DFT results

CoNi2Si6 (Immm, No. 71) by r2SCAN (remark: doubtful: it includes the strain energy of another functional's geometry) → formation energy per atom -0.4 eV atom⁻¹
Ba2RuSnO6 (Fm-3m, No. 225) by PBE → formation energy per atom -1.9 eV atom⁻¹
Al2In2AsSb3 (Cmm2, No. 35) by PBEsol → formation energy per atom -0.1 eV atom⁻¹
SnGeSi2O8 (P1, No. 1) by PBEsol → formation energy per atom -2.2 eV atom⁻¹
CdHfCl6 (R3) by MACE-MPA-0+D3(BJ) (machine-learned potential) → formation energy per atom -1.8 eV atom⁻¹
Se3S5 (I4/mmm, No. 139) by PET-OMat-S (machine-learned potential) → formation energy per atom 0.4 eV atom⁻¹
ordered Ga0.2Al0.8N (C2/m, No. 12) by PBE → formation energy per atom -1.0 eV atom⁻¹
Mg4Cd4S4TeSe3 (Imm2, No. 44) by PBEsol → formation energy per atom -0.9 eV atom⁻¹
CaMoO4 (calcium molybdate) (I4_1/amd, No. 141) by r2SCAN → formation energy per atom -2.8 eV atom⁻¹; vs observed: CaMoO4 (tetragonal, I41/a): formation enthalpy -1546 kJ/mol (298 K)
1T-hafnium disulfide by SevenNet-0+D3(BJ) (machine-learned potential) → formation energy per atom -1.7 eV atom⁻¹
ScInN2 (Pmmn) by MACE-MPA-0+D3(BJ) (machine-learned potential) → formation energy per atom -1.0 eV atom⁻¹
KScBr4 (Cmmm, No. 65) by PBEsol → formation energy per atom -2.0 eV atom⁻¹
InGa2Al3P6 (Cm, No. 8) by PBE+D4 → formation energy per atom -0.5 eV atom⁻¹
ZnSb2O4 (zinc antimonite) (P4_2/mbc, No. 135) by MACE-MPA-0 (machine-learned potential) → formation energy per atom -1.5 eV atom⁻¹
pyrite-type titanium dioxide (Pa-3, No. 205) by PBEsol → formation energy per atom -2.9 eV atom⁻¹; vs observed: TiO2 (phase not stated): formation enthalpy -944.7 kJ/mol (298 K)
Hf3Zr2S9Se (Cm, No. 8) by PET-OMat-S+D3(BJ) (machine-learned potential) → formation energy per atom -1.7 eV atom⁻¹
Ba2CaMoO6 (Fm-3m, No. 225) by r2SCAN → formation energy per atom -3.0 eV atom⁻¹
CsLaSi4 (C222_1, No. 20) by RPBE+D3+SOC (remark: doubtful: it includes the strain energy of another functional's geometry) → formation energy per atom -0.1 eV atom⁻¹
TiW (Cmmm, No. 65) by optB88-vdW (remark: doubtful: it includes the strain energy of another functional's geometry) → formation energy per atom 0.0 eV atom⁻¹
AuAg9In2 (P4/mmm, No. 123) by r2SCAN+rVV10 (remark: doubtful: it includes the strain energy of another functional's geometry) → formation energy per atom -0.1 eV atom⁻¹
PtNi2Al3 (Cmmm, No. 65) by PBEsol → formation energy per atom -0.7 eV atom⁻¹
In2Ga3AlN6 (P3m1) by LDA (remark: doubtful: it includes the strain energy of another functional's geometry) → formation energy per atom -0.8 eV atom⁻¹
SrCaNi4As4 (C2/m) by MACE-MPA-0 (machine-learned potential) → formation energy per atom -0.7 eV atom⁻¹
WMoS2Se2 (Pm, No. 6), ultrathin sheet, 1 layer by LDA (remark: doubtful: it includes the strain energy of another functional's geometry) → formation energy per atom -0.8 eV atom⁻¹
MgTiO3 (C2/m) by rSCAN (remark: doubtful: it includes the strain energy of another functional's geometry) → formation energy per atom -3.2 eV atom⁻¹; vs observed: MgTiO3 (R-3): formation enthalpy -1570 kJ/mol, or -3.26 eV/atom (298 K, Kubaschewski's thermochemical tables)
Ge4SnSiN8 (Pm, No. 6) by PBEsol (remark: doubtful) → formation energy per atom -0.2 eV atom⁻¹
Pb2LaNbS2O4 (Pmm2, No. 25) by MACE-MPA-0 (machine-learned potential) → formation energy per atom -1.7 eV atom⁻¹
Al6As4BiSb (C222, No. 21) by PET-OMat-S (machine-learned potential) → formation energy per atom -0.3 eV atom⁻¹
ordered Cd0.75Zn0.25S (Amm2, No. 38) by RPBE (remark: doubtful: it includes the strain energy of another functional's geometry) → formation energy per atom -0.6 eV atom⁻¹
MgIn2S4 (Fd-3m) by r2SCAN (remark: doubtful: it includes the strain energy of another functional's geometry) → formation energy per atom -1.1 eV atom⁻¹
InGaAlAs3 (Cm, No. 8) by PBE → formation energy per atom -0.3 eV atom⁻¹
Ca2TiNbO6 (P4/mmm) by MACE-MPA-0 (machine-learned potential) → formation energy per atom -3.0 eV atom⁻¹